First-principles data

GaBiTeO6(11-20) surface (space group P312), 10.4-Å-thick slab by HSEsol+SOC -> calculated band gap 3.3 eV [experimental value: bulk GaBiTeO6 (P312): band gap = 3.49 eV (298 K, UV-vis diffuse reflectance)]
GaLa3O (space group Pm-3m) by TM -> density of states within about 0.4 eV of the Fermi level 0.671 states/eV per atom
Al3Ga3P4As2 (space group P3m1) by HSE -> calculated widest gap near the Fermi level 2.138 eV, calculated gap between filled and empty levels 2.138 eV
V2Mo2S7Te (space group P3m1), neutral point defect Te_S (site 6 of 7), cell size N_atoms = 36 by r2SCAN+D3(BJ) -> spin polarisation near the Fermi level -36.28 %, net spin moment of the cell 5.567 μB, largest spin moment on one atom 0.970 μB
Y2ZrSb3 (space group I4/mmm) by MACE-MPA-0 (machine-learned potential) -> volume 28 Å³ per atom
PtSn2Hf2Se10 (space group Cm), freestanding sheet, 2-layer slab by r²SCAN -> calculated smallest direct gap 1.305 eV
Nb3AgO8 (space group Cm), point defect S_O (site 7 of 8), 4.17% S doping by HISS -> calculated widest gap near the Fermi level 3.720 eV, calculated gap between filled and empty levels 3.720 eV
cubic double perovskite strontium aluminum tantalate, point defect Bi_Sr, sublattice concentration 1/8 by GW (G₀W₀@HSE06) -> calculated widest gap near the Fermi level 2.950 eV, calculated gap between filled and empty levels 2.403 eV
Hf2Sn2Ge4SO15 (space group Cm), middle pair by mBEEF (remark: doubtful: it includes the strain energy of another functional's geometry) -> interaction energy of the pair (negative for attraction) -0.357 eV
PdZnIr2La2 (space group C2/m) by r²SCAN -> density of states within about 0.4 eV of the Fermi level 0.451 states/eV per atom, shear modulus (Hill average) 42.69 GPa, Young's modulus (Hill average) 115.5 GPa, energy of mixing from LaIrPd and LaIrZn in the Imma structure -67.57 meV/atom, Poisson's ratio (Hill average) 0.353, longitudinal speed of sound in a polycrystal 3.958 km/s
WPt6Ni (space group P4/mmm), neutral W vacancy, 32-atom cell, from the pure elements by GGA-PBEsol -> formation energy 1.4 eV
Ga2Zn2Ca2Ba (space group R-3m) by HSE -> density of states within about 0.4 eV of the Fermi level 0.346 states/eV per atom
PtRb2Te2 (space group C2/m), point defect Li_Pt, sublattice concentration 1/7 by HSE (remark: doubtful) -> net spin moment of the cell 1 μB
PtHfS2Se2 (space group P3m1), neutral point defect S_Se (next to 3 Pt), cell size N_atoms = 24 by HSE06+D3(BJ) -> calculated widest gap near the Fermi level 1.048 eV, calculated gap between filled and empty levels 1.048 eV
NbTiZr2N4 (space group P4mm), neutral point defect v_Ti, 32-site supercell, all Δμ = 0 relative to the elemental phases by HSE (remark: doubtful: it includes the strain energy of another functional's geometry) -> formation energy 2.4 eV
MgCa2S3 (space group P-3m1), point defect Sb_Mg, sublattice concentration 1/4 by HSE (remark: doubtful) -> net spin moment of the cell 0.500 μB, largest spin moment on one atom 0.213 μB